## brannerite-type zinc metavanadate, -3% biaxial strain in the (010) plane
hybrid DFT (HSE06) results
theoretical lowest direct bandgap: 3.582 eV
measured: unstrained ZnV2O6 (C2/m): smallest direct gap 2.6 eV (powder, diffuse reflectance)

## BiSb3P4Te4 in P1
vdW-DF2 results
remark: doubtful: it relaxed to a cell whose proportions differ from the given one's by over 8%
theoretical lowest direct bandgap: 0.599 eV

## Ta$_{2}$SnO$_{6}$ in C2/c, #15, -4.5% biaxial strain in the (010) plane
hybrid DFT (HSE06) results
theoretical lowest direct bandgap: 2.851 eV
hole eff. mass (directional harmonic avg.): 0.967 m_e
strain energy: 36.65 meV per atom
avg. in-plane stress (+ = tension): -10.38 GPa

## LaAgSeTe in R-3m
hybrid DFT (HSE06) results
theoretical lowest direct bandgap: 2.159 eV